Pt₇NiZr (space group Fmm2) / N12 / N(E) within ~0.4 eV of EF: 0.953 states/eV per atom / spin polarization around the Fermi energy: -7.67 % / max. atomic spin moment ms: 0.269 μ_B
Zr₄AsSeS₄ (space group Cm) / SevenNet-0 (machine-learned potential) / enthalpy of formation: -1.43 eV/atom
Sr2SbBr (space group I41/amd) / r2SCAN+SOC / cell volume per atom: 36.6 Å3/atom
In7GaTe8 (space group C2), Cd substituting for In (site 5 of 5), 1 in 14 / r2SCAN+SOC / calculated electronic gap between occupied and empty levels: 0.000 eV
Zn₂MgSr(11-20) slab (space group R-3m), 6.9 Å film / HSE06 hybrid DFT / E_vac − EF: 3.49 eV
ordered In₀.₅Ga₀.₅P(11-20) slab (space group R-3m), 8.0 Å film / WC (remark: doubtful: it includes the strain energy of another functional's geometry) / surface formation energy: 0.74 J m⁻²
Sr₂H₃B₅O₁₁ (space group C2), F at the O position (F(O)) (site 6 of 6), 1 in 22 / DFT-LDA (remark: doubtful: it includes the strain energy of another functional's geometry) / energy of substitution: 4.54 eV
InFe₄Ti (space group F-43m) / WC (remark: doubtful) / N(E) within ~0.4 eV of EF: 0.805 states/eV per atom / spin polarization around the Fermi energy: -6.38 % / max. atomic spin moment ms: 1.897 μ_B
SnNi₂Sb (space group P-6m2) / OFR2 (remark: doubtful: it includes the strain energy of another functional's geometry) / enthalpy of formation: -0.30 eV/atom
pentaniobium trisilicide (space group Fmmm), vanadium at the Si position (10-fold site), 1 in 12 / r2SCAN+SOC (remark: doubtful: it includes the strain energy of another functional's geometry) / energy of substitution: 2.98 eV
KC₂N₂I (space group C2/m), neutral vacancy on the N sublattice (V(N)), 24-atom cell / DFT (PBEsol) / total magnetic moment per cell: 1 μ_B / max. atomic spin moment ms: 0.577 μ_B
TaWS3Se (space group Cm) / r2SCAN+D3(BJ) / cell volume per atom: 19.3 Å3/atom
Na₂BSO₄F₃ (space group P-1), N at the O position (N(O)) (site 2 of 4), 4.17% N / WC / calculated largest energy gap near the Fermi level: 4.140 eV / calculated electronic gap between occupied and empty levels: 1.016 eV
MnMg₁₃ (space group C2/m) / PET-OMat-S (machine-learned potential) (remark: not the ground state) / bulk modulus: 34 GPa
ZnPd₂Pt₅ (space group C2/m), neutral vacancy on the Pt sublattice (V(Pt)) (next to 4 Pd, 6 Pt and 2 Zn), 32-atom cell, from the pure elements / AM05 (remark: doubtful: it includes the strain energy of another functional's geometry) / energy of formation: 2.14 eV
Sr2Bi2O2S3 (space group C2/m), (010) surface, 4.0 Å film / HISS / conduction band minimum below the vacuum level: 2.26 eV
Ba3MgLa3Se8 (space group R-3m), neutral Se vacancy (5-fold site), 30-atom cell / r2SCAN meta-GGA / N(E) within ~0.4 eV of EF: 0.392 states/eV per atom
BiCaO₂I (space group Cmcm) / r2SCAN+rVV10 / direction-averaged hole mass mh (harmonic mean): 1.464 m0
ZrTi4NbN6 (space group P2/m), neutral Ti vacancy (site 2 of 2), 24-atom cell / r2SCAN meta-GGA / N(E) within ~0.4 eV of EF: 0.348 states/eV per atom
Sc7Ge2Te2 (space group Imm2), (010) surface, 6.9 Å film / r2SCAN+rVV10 / surface formation energy: 1.67 J m⁻²
ordered Zn₂Sn₀.₅Ge₀.₅O₄ (space group I-4m2), Cd at the Zn position (Cd(Zn)), 1 in 8 / DFT (PBEsol) / energy of substitution: 1.07 eV
gallium(II) sulfide (space group R-3m), Li at the S position (Li(S)), 1 in 14 / HSE06+D3(BJ) / calculated largest energy gap near the Fermi level: 1.408 eV / calculated electronic gap between occupied and empty levels: 0.000 eV; vs experiment: GaS (3-layer polytype, R-3m): band gap = 2.55 eV (film, room-temperature photoluminescence)
Cu₂AuPdLu₄ (space group Pm) / PET-OMat-S (machine-learned potential) / enthalpy of formation: -0.63 eV/atom
TaPd2 (space group Immm), (100) surface, 7.1 Å film / mBEEF / N(E) within ~0.2 eV of EF: 0.750 states/eV per atom
ordered AlP₀.₂₅Sb₀.₇₅ (space group Cm) / LC-ωPBE / calculated E_gap: 5.31 eV
Pt₂Sn₃S₁₀ (space group C2/m), 2D sheet, 1 layer / HSE06+D3(BJ) (remark: doubtful) / electron effective mass m*: 0.59 m0
CuAg₆ (space group Fmmm) / DFT (PBEsol) / N(E) within ~0.4 eV of EF: 0.259 states/eV per atom
InGeS₃, neutral vacancy on the In sublattice (V(In)) in a sheet, 30-atom cell / DFT (PBEsol) (remark: doubtful) / E_vac − EF: 5.41 eV
Fe2Pt5Pd5 (space group C2/m), Au substituting for Pt (next to 2 Fe, 7 Pd and 3 Pt), 1 in 15 / r2SCAN meta-GGA / N(E) within ~0.4 eV of EF: 0.765 states/eV per atom / spin polarization around the Fermi energy: -19.90 % / total magnetic moment per cell: 30.21 μ_B / max. atomic spin moment ms: 3.566 μ_B
AlVSc₂O₆ (space group R3), Zn at the Al position (Zn(Al)), 1 in 4 / optPBE-vdW (remark: doubtful: it includes the strain energy of another functional's geometry) / energy of substitution: 3.37 eV
MoW₂N₃ (space group P-6m2) / DFT (PBEsol) / N(E) within ~0.4 eV of EF: 0.522 states/eV per atom
AlV₂Ti₂N₃ (space group P6₃/mmc) / OFR2 (remark: doubtful: it includes the strain energy of another functional's geometry) / enthalpy of formation: -1.45 eV/atom